DFT results

LiNaTa$_2$O$_6$ in P4/mmm
functional: DFT-PBE
remark: doubtful
hole effective mass (harmonic mean over directions): 1.716 m_e

WSSe in P$\bar{3}$m1, (0001) in-plane biaxial strain of +1%
functional: PBE+D3(BJ)
remark: doubtful: the gap is so narrow that the bands may be inverted
CBM effective mass: 0.72 m_e

RuFeCSe, sheet, on the lattice of RuFeCTe
functional: DFT-PBE
WF: 4.75 eV

L12 Ni$_3$Al
functional: DFT-PBEsol
density: 7.732 g cm⁻³
⟨d$_{NN}$⟩: 2.489 Å
lattice parameter a: 3.520 Å
mean distance d$_{avg}$ of the 12 nearest atoms from the Al site: 2.489 Å
experimental value: density 7.5 g/cm³, a = 3.57 Å (property table)

CaCrO$_4$ in I4$_1$/amd
functional: DFT-PBE
remark: doubtful: it includes the strain energy of another functional's geometry
E$_{form}$: -2.40 eV atom⁻¹
experimental value: formation enthalpy -1379 kJ/mol, or -2.382 eV/atom (tetragonal)

2H-WTe$_2$
functional: rev-vdW-DF2
density: 9.544 g cm⁻³
⟨d$_{NN}$⟩: 2.737 Å
lattice parameter a: 3.536 Å
c lattice constant: 14.11 Å
mean distance d$_{avg}$ of the 6 nearest atoms from the W site: 2.737 Å
experimental value: WTe2 (orthorhombic, Pmn21): density 9.43 g/cm³ (298 K)

SrLa$_2$Cu$_2$O$_6$ in I4/mmm, uniaxial [100] strain of -3%, laterally clamped
functional: revPBE
mean density of states in a window of roughly ±0.4 eV centred on E$_F$: 0.157 states/eV per atom

CsBiZr$_2$O$_6$ in P4/mmm
functional: MACE-MPA-0+D3(BJ) (machine-learned potential)
mean atomic volume: 14.8 Å³/atom